We ran HSE on WC-type ZrS [P6̄m2, #187] and found that its volume is 18 Å³ per atom. Experiment gives ZrS (P4/nmm) a volume of 19.88 Å³/atom (diffraction). We ran DFT-LDA on AlSnTe3 [P-31m] (+2% biaxial strain in the (0001) plane) and found that its volume is 31 Å³ per atom. We ran GGA-PBEsol on CsKZrF₆ (cesium potassium zirconium fluoride) [P312, #149] and found that its volume is 23 Å³ per atom. When MgPb₃Sn₂Te₆ (magnesium lead tin telluride) [C2/m, #12] (under 8 GPa pressure) is calculated with r²SCAN, the volume is 28 Å³ per atom. When AuNbF₆ (gold niobium fluoride) [Fm3̄m, #225] is calculated with r²SCAN, the volume is 21 Å³ per atom. When intermetallic CoGaSn [F4̄3m, #216] is calculated with vdW-DF3-opt1, the volume is 17 Å³ per atom. When GeSi₁₀C [P3m1, #156] ((112̄0) plane strained biaxially by +1.5%) is calculated with r²SCAN, the volume is 19 Å³ per atom. We ran rev-vdW-DF2 on MoSeTe [R3m] and found that its volume is 23 Å³ per atom. When intermetallic CaZn₂Al₂ [P4/mmm, #123] is calculated with optPBE-vdW, the volume is 20 Å³ per atom. When YAgSe₂ (yttrium silver selenide) [P4̄2₁m, #113] is calculated with r²SCAN, the volume is 25 Å³ per atom. We ran GGA-PBEsol on Ti2Ir2BiSb [P-4m2] and found that its volume is 20 Å³ per atom. When SiH3I [Pmn21] is calculated with rVV10, the volume is 19 Å³ per atom. In the lab, SiH3I (P21/c) shows a volume of 19.59 Å³/atom (diffraction). When NbOsP (niobium osmium phosphide) [F4̄3m, #216] is calculated with r²SCAN, the volume is 17 Å³ per atom. We ran GGA-PBEsol on hexagonal perovskite NiBaO₃ and found that its volume is 13 Å³ per atom. In the lab, it shows a volume of 13.20 Å³/atom (diffraction). When TaCo5 [Cmmm] is calculated with GGA-PBEsol, the volume is 11 Å³ per atom. We ran PET-MAD-S 1.6 (machine-learned potential) on chalcopyrite CdGeAs₂ and found that its volume is 25 Å³ per atom. When Ba₂In₂O₅ (barium indium oxide) [P4/mmm, #123] is calculated with MACE-MPA-0 (machine-learned potential), the volume is 17 Å³ per atom. When Ba2In2O5 (Ima2) is measured, the volume is 16.97 Å³/atom (diffraction). We ran DFT-LDA on GePb5C2 [P3m1] and found that its volume is 24 Å³ per atom. When intermetallic Pd₂AuIn₃ [P3̄m1, #164] is calculated with r2SCAN+rVV10, the volume is 18 Å³ per atom. When intermetallic Mg₂CuSn [P4/mmm, #123] is calculated with HSE (remark: doubtful: it relaxed to a cell whose proportions differ from the given one's by over 8%), the volume is 20 Å³ per atom. When Mo₄SeTe₇ [Cm, #8] is calculated with rev-vdW-DF2, the volume is 26 Å³ per atom. When AgNiP [F-43m] is calculated with WC, the volume is 15 Å³ per atom. We ran PBEsol+D3(BJ) on BaMgIn3 [I-4m2] (+1% biaxial strain in the (001) plane) and found that its volume is 27 Å³ per atom. When Ni3C [R-3c] (-1.2% biaxial strain in the (0001) plane) is calculated with HSE, the volume is 9 Å³ per atom. When Ga₃InAs₂P₂ [Amm2, #38] is calculated with r²SCAN, the volume is 23 Å³ per atom. We ran r²SCAN on Ag3NbS2TeSe [Cm] (-2% biaxial strain in the (001) plane) and found that its volume is 28 Å³ per atom. We ran HSE06+D3(BJ) on ZrSn₂S₄Se₂ [P3m1, #156] and found that its volume is 22 Å³ per atom. When intermetallic Ti₂MoAl₃ [Cmmm, #65] is calculated with GGA-PBEsol, the volume is 15 Å³ per atom. We ran GGA-PBEsol on intermetallic Y₃Co₂Pd [P4/mmm, #123] and found that its volume is 19 Å³ per atom. When Pd3In [Pm-3m] (+1% uniaxial strain along [001]) is calculated with PET-OMAD-S (machine-learned potential), the volume is 16 Å³ per atom. When TiIrGe (titanium iridium germanide) [P6̄m2, #187] is calculated with MS-B86bl, the volume is 15 Å³ per atom. When BiSbSe₂Te [P2₁/m, #11] (under 2 GPa pressure) is calculated with PBEsol+D3(BJ), the volume is 27 Å³ per atom.